| compound | space group | case | theory | remark | highest optical phonon frequency at Γ [cm⁻¹] | experiment |
|---|---|---|---|---|---|---|
| NaZnAs | P4/nmm | - | PBEsol | without LO-TO splitting | 227 | - |
| CdHgSe2 | R3m | - | PET-OMAD-S (machine-learned potential) | without LO-TO splitting | 180 | - |
| CaGe2 | I4/mmm | - | PBEsol | without LO-TO splitting | 228 | - |
| B2 ruthenium aluminide | - | under 10 GPa pressure | PBEsol | without LO-TO splitting | 348 | - |
| InAl2PAs2 | I-4m2 | - | PBEsol | without LO-TO splitting | 396 | - |
| NaN3 | R-3m | -1.6% biaxial strain in the (0001) plane | PBEsol | without LO-TO splitting | 2262 | - |
| wurtzite ZnO | P63mc | +2.25% biaxial strain in the (0001) plane | PBEsol | without LO-TO splitting | 512 | unstrained ZnO (P63mc): highest zone-centre phonon 551.7 cm⁻¹ (single crystal, 10 K, inelastic neutron scattering) |
| 1T-palladium ditelluride | - | - | PET-MAD-S 1.6 (machine-learned potential) | without LO-TO splitting | 176 | - |
| AlBN2 | P-4m2 | - | PET-OMAD-S (machine-learned potential) | without LO-TO splitting | 920 | - |
| Zr2TaC3 | I4/mmm | - | PBEsol | without LO-TO splitting | 650 | - |
| A15 Zr3Au | - | - | PET-OMAD-S (machine-learned potential) | without LO-TO splitting | 225 | - |
| Li3As (lithium arsenide) | P6_3/mmc | - | PBEsol | without LO-TO splitting | 466 | - |
| B2 ScAg | - | - | PBE | without LO-TO splitting | 158 | - |
| scheelite-type strontium molybdate | I4_1/a | - | PET-OMAD-S (machine-learned potential) | without LO-TO splitting | 872 | highest zone-centre phonon 888 cm⁻¹ (spontaneous Raman) |
| alpha-hafnium | - | - | PBEsol | without LO-TO splitting | 105 | - |
| rock-salt barium sulfide | Fm-3m | +2.4% biaxial (001) strain at constant perpendicular cell length | PBEsol | without LO-TO splitting | 153 | unstrained BaS (Fm-3m): highest zone-centre phonon 150 cm⁻¹ (infrared reflection TO mode) |
| silver subfluoride (Ag2F) | P-3m1 | - | r2SCAN | without LO-TO splitting | 261 | - |
| BaMg2Sb2 | P-3m1 | (0001) in-plane biaxial strain of -0.8% | PBEsol | without LO-TO splitting | 238 | - |
| TiNiSn (titanium nickel tin) | F-43m | lattice parameters set to HfNiSn values | PBEsol | without LO-TO splitting | 216 | unstrained TiNiSn (F-43m): highest zone-centre phonon 255 cm⁻¹ (Raman spectroscopy) |
| cooperite (platinum(II) sulfide) | - | - | PBEsol | without LO-TO splitting | 478 | - |
| AlBP2 | P-4m2 | under 15 GPa pressure | PBEsol | without LO-TO splitting | 736 | - |
| PtBiSe | P2_13 | - | PBEsol | without LO-TO splitting | 177 | - |
| AlWRuC | P-6m2 | - | PET-MAD-S 1.6 (machine-learned potential) | without LO-TO splitting | 654 | - |
| BaLi5 | P6/mmm | - | PBEsol | without LO-TO splitting | 326 | - |
| NaCl-type tin arsenide | - | under 4.5 GPa pressure | WC | without LO-TO splitting | 119 | - |
| NiCuAl2 | P4/mmm | - | PBEsol | without LO-TO splitting | 357 | - |
| Lu (lutetium) | P6_3/mmc | - | r2SCAN | without LO-TO splitting | 128 | - |
| fluorite-type SrCl2 | Fm-3m | - | LDA | without LO-TO splitting | 191 | - |
| antiperovskite Sc3BIn | Pm-3m | - | PET-OMAD-S (machine-learned potential) | without LO-TO splitting | 436 | - |
| NbRe2 | P-3m1 | - | PBEsol | without LO-TO splitting | 238 | - |
| LiBeSb | P4/nmm | - | LDA | without LO-TO splitting | 496 | - |
| TiSi2C3 | I-4m2 | - | PBEsol | without LO-TO splitting | 823 | - |